Computed values

When Cu2NiSn (space group Pmmn) (+1.5% biaxial strain in the (001) plane) is calculated with PET-MAD-S 1.6 (machine-learned potential), the V/N is 13.6 Å³/atom. Experimentally, unstrained Cu2NiSn (Fm-3m) has a volume of 13.26 Å³/atom (diffraction).

We ran r2SCAN on CsRbSr2Cl6 (space group Amm2) (+1% biaxial strain in the (001) plane) and found that its V/N is 33.4 Å³/atom.

We ran PBEsol on the Sc-Zr-Ga compound ScZrGa2 (space group Pmmm) (under biaxial strain of +2% in the (001) plane) and found that its V/N is 18.4 Å³/atom.

When MgZnSn2O6 (magnesium zinc tin oxide) (space group R3) (under biaxial strain of +1% in the (11-20) plane) is calculated with SevenNet-0 (machine-learned potential), the V/N is 12.0 Å³/atom.

We ran PBEsol on Sc2InAlN4 (space group Pmmm) and found that its V/N is 10.9 Å³/atom.

We ran PBEsol on Zr3Si3N8 (space group R3) (under biaxial strain of -3% in the (0001) plane) and found that its V/N is 11.2 Å³/atom.

When AlBNAs (space group R3m) (under 0.5 GPa pressure) is calculated with r2SCAN+rVV10, the V/N is 12.7 Å³/atom.

When In5GaP6 (indium gallium phosphide) (space group Pm) is calculated with PET-OMat-S (machine-learned potential), the V/N is 25.5 Å³/atom.